Calculated properties

TlI, 2D slab, +0.5% biaxial strain in its plane
functional: HSE06@PBE
electron affinity: 2.49 eV

HfTaC<sub>2</sub> (space group R-3m), on the lattice of TiTaC2
functional: DFT (PBEsol)
density of states at the Fermi level: 0.258 states/eV per atom
mean magnitude of the group velocity on the Fermi surface: 8.441 10⁵ m/s

Ta2SbVO10 (space group Pm), at 20 GPa
functional: SevenNet-0+D3(BJ) (machine-learned potential)
V/N: 10.9 Å³ per atom

MgIn<sub>3</sub> (space group Pm-3m)
functional: vdW-DF-cx
V/N: 24.6 Å³ per atom

MnTe (space group P6<sub>3</sub>/mmc), +1% biaxial strain in the (11-20) plane
functional: DFT-LDA
V/N: 21.8 Å³ per atom
observed: unstrained MnTe (Fm-3m): volume 26.73 Å³/atom (diffraction)

GaAlP<sub>2</sub> (space group P3m1)
functional: PET-MAD-S 1.6 (machine-learned potential)
lowest zone-centre optic mode frequency (negative when imaginary): 72.20 cm-1

BiSb<sub>3</sub>Se<sub>4</sub>Te<sub>2</sub> (space group R3m)
functional: PBE+D3(BJ)
formation energy per atom: -0.27 eV atom⁻¹

FeB-type ZrSi, on the lattice of ZrGe
functional: DFT-LDA
D(E) averaged from about 0.2 eV below to about 0.2 eV above E<sub>F</sub>: 0.262 states/eV per atom

Ag (space group Fm-3m)
functional: DFT (PBE)
V/N: 17.8 Å³ per atom
observed: volume 17.05 Å³/atom (293 K, diffraction)

SnSi<sub>3</sub>Ge<sub>4</sub> (space group P-43m), +2% biaxial strain in the (001) plane
functional: DFT-LDA
V/N: 22.9 Å³ per atom

InGaNSb (space group Cm)
functional: vdW-DF-cx
V/N: 20.6 Å³ per atom

NbTi<sub>3</sub>Si<sub>2</sub>Ge<sub>2</sub> (space group Pmmm), +0.75% shear strain between [001] and [010]
functional: DFT (PBEsol)
D(E) averaged from about 0.2 eV below to about 0.2 eV above E<sub>F</sub>: 0.612 states/eV per atom
energy relative to the unstrained structure: 0.025 meV per atom
shear component of the stress tensor: 0.056 GPa

SrGa<sub>3</sub> (space group Pm-3m)
functional: DFT (PBEsol)
formation energy per atom: -0.21 eV atom⁻¹

Cd<sub>6</sub>S<sub>4</sub>SeTe (space group P3m1)
functional: PET-MAD-S 1.6 (machine-learned potential)
lowest zone-centre optic mode frequency (negative when imaginary): 21.43 cm-1

Ga<sub>4</sub>SeS<sub>3</sub> (space group P3m1)
functional: PBE+D3(BJ)
a-axis lattice constant: 3.632 Å
lattice constant c: 15.51 Å
mass density: 4.254 g/cm³
nearest-neighbor distance averaged over all atoms: 2.375 Å
shortest Ga–X distance (X in the first shell): 2.352 Å
maximum distance from Ga to its first-shell neighbors: 2.447 Å

ilmenite-type AgBiO<sub>3</sub>, -2.4% biaxial strain in the (0001) plane, other dimensions held
functional: PET-OMAD-S (machine-learned potential)
energy relative to the unstrained structure: 15.72 meV per atom
average in-plane stress (tensile positive): -7.682 GPa

GeSn<sub>2</sub>N<sub>4</sub> (space group P2<sub>1</sub>/m)
functional: SevenNet-l3i5 (machine-learned potential)
formation energy per atom: 0.17 eV atom⁻¹

MnFePd<sub>6</sub> (space group P4/mmm), on the lattice of MnFeNi6
functional: MS2
D(E) averaged from about 0.2 eV below to about 0.2 eV above E<sub>F</sub>: 0.579 states/eV per atom
spin polarization near the Fermi level: -1.09 %
maximum site-projected spin moment: 3.512 μ_B

MoCSi (space group I4mm)
functional: r2SCAN meta-GGA
a-axis lattice constant: 2.954 Å
lattice constant c: 8.609 Å
mass density: 6.016 g/cm³
nearest-neighbor distance averaged over all atoms: 2.142 Å
shortest Mo–X distance (X in the first shell): 2.140 Å
maximum distance from Mo to its first-shell neighbors: 2.140 Å

SrSbBr (space group Fdd2)
functional: PET-MAD-S 1.6 (machine-learned potential)
G<sub>H</sub>: 7.67 GPa
Young's modulus (Voigt–Reuss–Hill average): 21.10 GPa

Ag<sub>2</sub>Al<sub>3</sub> (space group P-3m1)
functional: DFT (PBE)
mass density: 5.404 g/cm³
nearest-neighbor distance averaged over all atoms: 2.615 Å
a-axis lattice constant: 4.396 Å
lattice constant c: 5.448 Å
Ag-site bond length averaged over the 11 nearest neighbours: 2.837 Å

BaCu2PAs (space group I4mm)
functional: DFT (PBEsol)
formation energy per atom: -0.54 eV atom⁻¹

Y<sub>2</sub>MoN<sub>2</sub>O<sub>2</sub> (space group P-6m2), at 2.5 GPa
functional: HSE06 hybrid DFT
maximum site-projected spin moment: 0.827 μ_B

TaAl2 (space group Fm-3m), on the lattice of MoAl2
functional: DFT (PBEsol)
D(E) averaged from about 0.2 eV below to about 0.2 eV above E<sub>F</sub>: 0.970 states/eV per atom
mean magnitude of the group velocity on the Fermi surface: 4.197 10⁵ m/s